monoclinic Ti$_3$Nd$_2$BaO$_{10}$ (space group P2$_1$/m, monoclinic) | DFT-PBE | electronic permittivity 5.35
rock salt lithium bromide | r²SCAN+D3 | bulk modulus 30 GPa; vs measured: bulk modulus = 23.8 GPa
scheelite-type PbWO4 (space group I41/a) | PBE+U | electronic permittivity 4.71; vs measured: electronic permittivity = 4.3 (single crystal, in the basal plane, 293 K, infrared reflectivity oscillator fit)
hexagonal tantalum diboride | HSEsol | volume 9 Å³/atom; vs measured: volume = 8.90 Å³/atom (diffraction)
wurtzite silver iodide | rVV10 | isotropic shear modulus 4.09 GPa | isotropic Young's modulus 11.7 GPa | isotropic Poisson's ratio 0.434 | elastic constant C11 34.8 GPa | elastic constant C12 27.1 GPa | elastic constant C13 25.5 GPa; vs measured: shear modulus = 4.39 GPa (wurtzite, 298 K, Hill average of measured single-crystal constants, ultrasonic pulse), Young's modulus = 12 GPa (β), Poisson's ratio = 0.413 (wurtzite, 298 K, Hill average of measured single-crystal constants, ultrasonic pulse), C11 = 29.3 GPa (β, single crystal, 298 K, constant electric field), C12 = 21.3 GPa (wurtzite, 298 K), C13 = 19.6 GPa (β, single crystal, 298 K, constant electric field)
Ba3GeS5 (space group Pnma) | vdW-DF2 | lattice constant a 12.415 Å | lattice constant b 9.771 Å | lattice constant c 8.944 Å; vs measured: a = 12.053, b = 9.55, c = 8.598 Å (296 K, diffraction, on the paper's own axes)
Na2Mg(CO3)2 (space group R-3) | B3LYP | calculated band gap 6.8 eV
Ca3Fe2Si3O12 (space group Ia-3d) | BEEF-vdW | spin moment of Fe 3.89 μB
hexagonal CrH (space group P63/mmc) | PBE+U (remark: in its own antiferromagnetic order) | net magnetic moment 0.0 μB/atom
La2S3 (space group Pnma) | vdW-DF-cx | longitudinal speed of sound 5.00 km/s | transverse speed of sound 2.72 km/s | Debye temperature 311 K; vs measured: Debye temperature = 317 K (α)
NaBa2Cu3S5 (space group C2/m) | PBE0 | lattice constant a 16.597 Å | lattice constant b 5.552 Å | lattice constant c 10.385 Å | cell angle β 98.47 degrees
orthorhombic Cu$_2$CsI$_3$ (space group Cmcm, orthorhombic) | PBE0 | calculated band gap 4.2 eV
hcp Ho (space group P63/mmc) | DFT-PBEsol | bulk modulus 44 GPa; vs measured: bulk modulus = 40.2 GPa (hcp, 300 K)
Mn5Si3-type Zr$_5$Si$_3$ (space group P6$_3$/mcm, hexagonal) | DFT-HSE06 | formation energy -0.9 eV/atom; vs measured: formation enthalpy = -613 kJ/mol, or -0.794 eV/atom
MnP-type IrSi (space group Pnma) | PBE0 | formation energy -0.9 eV/atom; vs measured: formation enthalpy = -129 kJ/mol
α-boron suboxide | revTPSS | bulk modulus 231 GPa; vs measured: bulk modulus = 181 GPa